Simulation summary

| formula | space group | system | theory | result | observed |
|---|---|---|---|---|---|
| Zr$_3$NiB$_3$(010) slab | Cmcm, #63 | treated as non-magnetic | DFT-r2SCAN | surface energy γ 2.15 J m-2 | - |
| TaNiB | Cmcm | - | DFT-r2SCAN | elongation of the equilibrium crystal shape 1; flatness of the equilibrium crystal shape 1.03; fractional area of the dominant set of symmetry-equivalent faces on the Wulff polyhedron 40 %; Wulff-averaged surface energy 3.03 J m-2; formation energy ΔE$_f$ for a 5 nm crystallite -0.375 eV atom⁻¹; sphericity (Wulff construction) 0.94 | - |
| ordered CoGe$_{0.25}$Si$_{0.75}$ | P2$_1$/m, #11 | treated as non-magnetic | DFT-r2SCAN | volume 11.7 Å³ per atom | - |
| ThHOCl | P$\bar{3}$m1, #164 | - | HSE06+D3 | ΔE$_f$ -2.47 eV atom⁻¹ | - |
| beta-CeZnPO | - | - | DFT-r2SCAN | net magnetization 0.00 μ_B/atom | - |
| YRh$_2$Si$_2$(001) slab | I4/mmm, #139 | - | DFT-r2SCAN | surface energy γ 1.68 J m-2 | - |
| Fe$_8$Ga | R$\bar{3}$, #148 | - | DFT-r2SCAN | Wulff-averaged surface energy 2.38 J m-2; flatness of the equilibrium crystal shape 1; elongation of the equilibrium crystal shape 1.006; sphericity (Wulff construction) 0.97; formation energy ΔE$_f$ for a 5 nm crystallite 0.155 eV atom⁻¹ | - |
| CdZn4Te4S | Imm2 | - | DFT-r2SCAN | computed direct band gap 1.51 eV | - |
| monoclinic Sr2CdWO6 | - | - | DFT-HSE06 | computed bandgap 4.74 eV | - |
| MnFeAl2 | Pmmm | (001) surface | DFT-r2SCAN | surface energy γ 1.99 J m-2 | - |
| TiS5 | Cmcm | - | r2SCAN+rVV10 | ΔE$_f$ -0.67 eV atom⁻¹ | - |
| rhombohedral bismuth telluride | - | - | the RPA on parting layers (on PBEsol's orbitals, with r2SCAN+D4's spacing and relaxation) | RPA interlayer binding energy 19.5 meV/Å^2 | - |
| In4(P2S6)3 | P21/c | - | DFT-r2SCAN | electronic part of the relative permittivity at the r²SCAN level 5.83 | - |
| Ti$_3$Sn$_2$ | P4/mbm, #127 | treated as non-magnetic | DFT-r2SCAN | volume 19.4 Å³ per atom | - |
| InPaO$_4$(112) slab | I4$_1$/amd, #141 | - | DFT-r2SCAN | ionisation energy 6.77 eV | - |
| NiGe$_2$Te$_2$O$_{12}$ | P$\bar{1}$, #2 | - | r2SCAN+U | density 5.44 g/cm³ | - |
| K3TaTe2Se2 | Pnma | - | r2SCAN+rVV10 | net magnetization 0.00 μ_B/atom | - |
| D03 Fe3Co | Fm-3m | interstitial P | DFT-r2SCAN | volume occupied by a single inserted P atom 18.9 Å³; change in the cell's net magnetic moment due to a single phosphorus interstitial -0.26 μ_B | - |
| Sr4SeS3 | C2/m | - | G0W0 with spin-orbit coupling | computed bandgap 4.15 eV | - |
| scheelite-type YVO4 | I41/a | - | a search for hops corrected in HSE06 (with a learned potential, which alone relaxed some or all structures) | energy barrier for interstitial hydrogen migration in three dimensions with the HSE06 hybrid functional 0.593 eV | - |
| LuInO$_3$(11$\bar{2}$0) slab | P6$_3$cm, #185 | - | DFT-r2SCAN | NH$_3$ adsorption energy (ΔE$_{ads}$) at a cationic metal or metalloid center -1.07 eV | - |
| Cu2InAlSeS3 | P1 | - | DFT-r2SCAN | net magnetization 0.00 μ_B/atom | - |
| Mo$_{26}$Au | Im$\bar{3}$m, #229 | treated as non-magnetic | DFT-r2SCAN | volume 15.7 Å³ per atom | - |
| PbBi$_4$S$_7$ | C2/m, #12 | - | DFT-r2SCAN | density 6.55 g/cm³; energy of cohesion 3.16 eV atom⁻¹ | PbBi4S7 (cannizzarite (bonchevite)): density = 6.8 g/cm³ (micromethod) |
| Y4BSe3 | R-3m | (01-18) surface | DFT-r2SCAN | surface energy γ 0.69 J m-2 | - |
| BiInTe$_2$ | R3m, #160 | - | DFT-PBEsol | ΔE$_f$ -0.19 eV atom⁻¹ | - |
| chalcopyrite AgGaS2 | I-42d | (211) surface | DFT-PBEsol | surface energy γ 0.53 J m-2 | - |
| Sc$_4$CoRu$_3$ | I4/mmm, #139 | - | DFT-r2SCAN | volume 16.2 Å³ per atom | - |
| RbAgHfTe$_3$ | P2$_1$/m, #11 | - | r2SCAN+rVV10 | bulk modulus B 28 GPa | - |
| MgZn3S4 | P-43m | - | DD-RSH-CAM with spin-orbit coupling | computed bandgap 4.33 eV | Zn0.75Mg0.25S (alloy, P63mc): band gap = 3.95 eV (film, 300 K, optical transmission) |
| Ca$_3$As$_2$ (calcium arsenide) | R$\bar{3}$c, #167 | (11$\bar{2}$6) facet | DFT-r2SCAN | surface energy γ 0.73 J m-2 | - |
| AsSe$_2$ | C2, #5 | - | vdW-DF-cx | density 5.35 g/cm³; signed distance to the hull of all other phases (positive above) 28 meV per atom | - |